Calculations on SrPaN2 (space group P63/mmc) with PBEsol yield a volume of 16.4 Å³ per atom.
Calculations on RbLiPb2Te3 (space group R3m, no. 160) with r²SCAN+rVV10 yield a volume of 34.4 Å³ per atom.
With r2SCAN, we obtain for YTiO3Cl (space group C2/m, no. 12) a volume of 15.1 Å³ per atom.
With r2SCAN, we obtain for ThFe2B2 (space group I4/mmm, no. 139) a volume of 13.0 Å³ per atom.
With r2SCAN, we obtain for Ba2CuZn (space group R3m, no. 160) a volume of 38.0 Å³ per atom.
With r2SCAN, we obtain for Ba3SnSe3S (space group R3m, no. 160) a volume of 34.7 Å³ per atom.
Calculations on Fe7Ir (space group Im-3m, no. 229) with r2SCAN yield a volume of 12.2 Å³ per atom.
Calculations on TlPbBiF6 (space group P3m1, no. 156) with r²SCAN+rVV10 yield a volume of 17.9 Å³ per atom.
Calculations on KAgSe (space group P4/nmm, no. 129) with HSE06 yield a volume of 26.5 Å³ per atom. In experiments on KAgSe (P4/nmm), the volume is 25.84 Å³/atom (diffraction).
Calculations on ScTaSe2S2 (space group C2/m) with vdW-DF3-opt2 yield a volume of 22.1 Å³ per atom.
With r2SCAN, we obtain for Ra5Ac (space group Cmmm, no. 65) a volume of 65.6 Å³ per atom.
Calculations on Y2AgI2 (space group P-3m1, no. 164) with PBE yield a volume of 35.5 Å³ per atom.
With r2SCAN, we obtain for Li7Pb2 (space group P-3m1, no. 164) a volume of 18.5 Å³ per atom. In experiments on it, the volume is 18.66 Å³/atom (diffraction).
With r2SCAN, we obtain for Ga-III (space group I4/mmm) (no spin) a volume of 17.8 Å³ per atom. In experiments on Ga (Cmcm), the volume is 18.63 Å³/atom (220 K, diffraction).
Calculations on BiBeHBO4(OH) (space group Cc, no. 9) with r²SCAN+rVV10 yield a volume of 9.3 Å³ per atom.
Calculations on Mg2Pd4SnSi (space group R-3m, no. 166) with r2SCAN yield a volume of 15.6 Å³ per atom.
Calculations on PtBiH (space group P-6m2, no. 187) with r²SCAN+rVV10 yield a volume of 15.6 Å³ per atom.
With r2SCAN, we obtain for YAgS2 (space group P3_121, no. 152) (no spin) a volume of 22.1 Å³ per atom.
With r²SCAN+rVV10, we obtain for ThPt (space group Cmcm) a volume of 24.4 Å³ per atom.
With r²SCAN+rVV10, we obtain for RbBa2AgO4 (space group I4/mmm, no. 139) a volume of 18.1 Å³ per atom.
Calculations on Mg6Hg4Cd (space group Ibam, no. 72) with r2SCAN yield a volume of 21.5 Å³ per atom.
With r²SCAN+D4, we obtain for Bi2IBr (space group C2/m) a volume of 38.9 Å³ per atom.
Calculations on Sr3SnTe4 (space group Pm-3m, no. 221) with r²SCAN+rVV10 yield a volume of 35.9 Å³ per atom.
Calculations on Na2GeTeO6 (space group P-31c, no. 163) with r2SCAN yield a volume of 12.0 Å³ per atom. Measurements on it find a volume of 11.96 Å³/atom (diffraction).
Calculations on LaLuSc2O6 (space group Pmn2_1, no. 31) with r2SCAN yield a volume of 12.6 Å³ per atom.
Calculations on LiTi2Al5 (space group P4/mmm) with PBE yield a volume of 15.6 Å³ per atom.
Calculations on ThRu2B2 (space group Fddd, no. 70) with r2SCAN yield a volume of 14.9 Å³ per atom.
With r2SCAN, we obtain for Na2ZnSiS4 (space group I-4, no. 82) a volume of 22.0 Å³ per atom.
With r2SCAN, we obtain for cubic perovskite RbPaO3 a volume of 16.8 Å³ per atom.
With PBEsol, we obtain for CsPbClF2 (space group P4mm) a volume of 27.1 Å³ per atom.
With r2SCAN, we obtain for TbNbRu2 (space group Fm-3m) a volume of 17.4 Å³ per atom.
Calculations on K3Ag2Cl5 (space group Imm2, no. 44) with r2SCAN yield a volume of 27.0 Å³ per atom.